DFT results

| compound | symmetry | system | theory | average volume per atom [A^3/atom] | expt. |
|---|---|---|---|---|---|
| monoclinic Al2C3GaZr6 | C2/m | - | HSE06 hybrid DFT | 17.0 | - |
| cubic GaNbO4 | F-43m | - | r2SCAN meta-GGA | 25.0 | GaNbO4 (C2): volume = 12.59 Å³/atom (diffraction) |
| Zn2PN3 | Cmc21 | +1% biaxial strain in the (010) plane | r2SCAN meta-GGA | 10.6 | - |
| tetragonal PSrZn2 | I-4m2 | - | optB88-vdW | 22.6 | - |
| orthorhombic ClI4Rb5 | Immm | - | GGA-PBEsol | 45.7 | - |
| cubic IrNiW6 | Pm-3 | - | r2SCAN meta-GGA | 15.1 | - |
| Y2PtAl | Amm2 | - | GGA-PBEsol | 22.9 | - |
| half-Heusler GePtTi | F-43m | +1.5% isotropic strain within the (110) plane | mBEEF | 17.5 | - |